[r2SCAN+rVV10] HfZr3BN3 (Pm-3m): volume = 12.4 Å³ per atom
[DFT (r2SCAN)] HfTa2C3 (P-3m1): volume = 11.5 Å³ per atom
[DFT (r2SCAN)] Ta8Sn (R-3): volume = 18.4 Å³ per atom
[DFT (r2SCAN)] Pt6GaGe (I-42m): volume = 15.1 Å³ per atom
[DFT (r2SCAN)] SmMgAu (P-62m): volume = 23.5 Å³ per atom
[DFT (r2SCAN)] Y3GaO6 (Cmc2_1): volume = 13.3 Å³ per atom
[DFT (r2SCAN)] SmGeO (R-3m): volume = 18.9 Å³ per atom
[DFT (r2SCAN)] Ba8Bi15NbO48 (P312): volume = 17.4 Å³ per atom
[DFT (r2SCAN)] Cu2CdSiSe2S2 (C2): volume = 20.6 Å³ per atom
[hybrid DFT (HSE06)] FeNb2O6 (Pbcn): volume = 11.5 Å³ per atom [observed: volume = 11.43 Å³/atom (diffraction)]
[DFT (r2SCAN)] Tm4Ga3Si (Pmm2): volume = 22.0 Å³ per atom
[r2SCAN+rVV10] rocksalt RbCl (Fm-3m): volume = 35.1 Å³ per atom [observed: volume = 35.63 Å³/atom (diffraction)]
[hybrid DFT (HSE06)] Mg2SnO4 (Pbam): volume = 11.1 Å³ per atom
[rev-vdW-DF2] Ga8TiGe3Br32 (C2/m): volume = 31.9 Å³ per atom
[r2SCAN+U] Cu16Cd7FeO32 (I-4): volume = 10.5 Å³ per atom
[DFT (r2SCAN)] Ba2Rh2Pb (Immm): volume = 27.6 Å³ per atom
[r2SCAN+rVV10] Pb6InTe8 (R-3): volume = 35.8 Å³ per atom
[hybrid DFT (HSE06)] Ag2Te3S (Cc): volume = 30.2 Å³ per atom
[DFT (r2SCAN)] EuGaSn (P6_3/mmc): volume = 26.8 Å³ per atom [observed: volume = 26.69 Å³/atom (292 K, diffraction)]
[r2SCAN+rVV10] CsBi5Te8 (C2/m): volume = 38.0 Å³ per atom
[DFT (r2SCAN)] Sr2Ni9Sb (Cmmm): volume = 15.0 Å³ per atom
[hybrid DFT (HSE06)] CuZn2GaTe4 (I-42m): volume = 28.3 Å³ per atom
[DFT (r2SCAN)] Ru2Zn2B (Cmcm): volume = 12.3 Å³ per atom
[DFT (r2SCAN)] RhCu3 (I4/mmm): volume = 12.2 Å³ per atom
[r2SCANh] Ag4ScGa3(SO4)8 (C2/m): volume = 12.6 Å³ per atom
[DFT (r2SCAN)] Y8Sc24N32Cl (C2), non-spin-polarized: volume = 12.4 Å³ per atom
[hybrid DFT (HSE06)] Sr6NbO8 (Fm-3m): volume = 17.1 Å³ per atom
[DFT-PBEsol] Cr8Ru (I4/mmm): volume = 11.5 Å³ per atom
[r2SCAN+rVV10] Th5SbTe4 (P4/mmm): volume = 28.4 Å³ per atom
[r2SCAN+rVV10] Rb2PbO3 (Cmc2_1): volume = 20.0 Å³ per atom [observed: volume = 20.34 Å³/atom (diffraction)]
[DFT (r2SCAN)] NaZnAs (P4/nmm): volume = 20.2 Å³ per atom
[r2SCAN+rVV10] Zn3BeS4 (R3m): volume = 18.1 Å³ per atom